## WSSe (Pm, no. 6), 2D form, 2 layers thick
rVV10 results
calculated band gap: 1.2 eV
expt.: WSSe (P3m1): optical gap 1.9 eV (film, 1 layer, 0 K, photoluminescence)

## YFeF6 (Fm-3m), (110) surface, 8.7 Å film
DFT (r2SCAN) results
calculated band gap: 0.0 eV

## SnAg5Sc6, (001)-oriented film, roughly 7 Å in thickness, a {110} face of the cubic parent, outermost silver substituted with cadmium
hybrid DFT (HSE06) results
calculated band gap: 0.0 eV

## AgZn2BO4 (I222)
hybrid DFT (HSE06) results
calculated band gap: 2.1 eV

## BiInO3 (Pna21)
DFT-PBEsol results
calculated band gap: 2.8 eV

## ordered GaAs0.8Sb0.2 (100) surface (I-4, no. 82), 9.1 Å thick
hybrid DFT (HSE06) results
calculated band gap: 1.4 eV

## SnPd2Sc2 (100) surface (P4/mbm, no. 127), 7.5 Å thick
MS1 results
calculated band gap: 0.0 eV

## GaZnTa4C2 (11-20) surface (P-6m2, no. 187), 7.7 Å thick
DFT (r2SCAN) results
calculated band gap: 0.0 eV

## Ga2Al2B2As5P (C2)
TPSSh results
calculated band gap: 1.2 eV

## LaPtAuSi2 (P4/nmm), (100) surface, 6.5 Å film
AM05 results
calculated band gap: 0.0 eV

## Ru5NbTi4 (110) surface (P4/mmm, no. 123), 8.7 Å thick
hybrid DFT (HSE06) results
calculated band gap: 0.0 eV

## Cd3O2S (010) surface (Cc, no. 9), 17.0 Å thick
HSEsol results
calculated band gap: 1.4 eV

## In3Au3Sb (10-11) surface (R-3, no. 148), 13.2 Å thick
hybrid DFT (HSE06) results
calculated band gap: 0.0 eV

## CdSiP2 (I-42d), (110) surface, 10.0 Å film
HISS+SOC results
calculated band gap: 2.0 eV
expt.: bulk CdSiP2 (I-42d): band gap 2.2 eV

## Bi2CsF7 (100) surface (Cmmm, no. 65), 14.5 Å thick
HISS results
calculated band gap: 5.4 eV

## ZrIn2I6 (R-3, no. 148), 2D form, 1 ML
hybrid DFT (HSE06) results
calculated band gap: 2.0 eV